Computed values

* Ta2Se5 (space group Cmmm): PBEsol density of states within about 0.2 eV of the Fermi energy 0.581 states/eV per atom
* hexagonal Pd3Co intermetallic (space group P6_3/mmc), +0.75% biaxial strain in the (0001) plane: r²SCAN density of states within about 0.2 eV of the Fermi energy 1.080 states/eV per atom, spin polarisation in the vicinity of the Fermi level -76.08 %, maximum atom-resolved spin moment 2.283 μB [experiment: unstrained Pd3Co (phase not stated): ordered moment 2 μB (for Co, neutron diffraction)]
* cubic MgTaCu4 intermetallic (space group F-43m), +0.75% biaxial strain in the (001) plane: r²SCAN density of states within about 0.2 eV of the Fermi energy 0.631 states/eV per atom, elastic strain energy 0.925 meV atom⁻¹, mean in-plane stress σ_∥ (positive = tensile) 1.586 GPa
* cubic NbSn intermetallic (space group Pm-3m): rVV10 density of states within about 0.2 eV of the Fermi energy 0.932 states/eV per atom, average v_F 4.392 10⁵ m/s, energy difference ΔE with respect to the I4/mmm phase 175.5 meV atom⁻¹
* monoclinic Cu2GeHgSeTe3 (space group Cm), -1.2% biaxial strain in the (001) plane: PBEsol density of states within about 0.2 eV of the Fermi energy 0.080 states/eV per atom, elastic strain energy 1.531 meV atom⁻¹, mean in-plane stress σ_∥ (positive = tensile) -0.741 GPa
* InNTi2 MAX phase, +3% biaxial strain in the (0001) plane, other dimensions held: TPSS density of states within about 0.2 eV of the Fermi energy 0.622 states/eV per atom
* TaW4 (space group I4/m): HISS density of states within about 0.2 eV of the Fermi energy 0.272 states/eV per atom
* rhombohedral FeNi intermetallic (space group R-3m): r²SCAN density of states within about 0.2 eV of the Fermi energy 0.849 states/eV per atom, average v_F 3.815 10⁵ m/s, spin polarisation in the vicinity of the Fermi level -68.59 %, maximum atom-resolved spin moment 2.794 μB [experiment: FeNi (alloy, Fm-3m): ordered moment 2.6 μB (for Fe, neutron diffuse scattering)]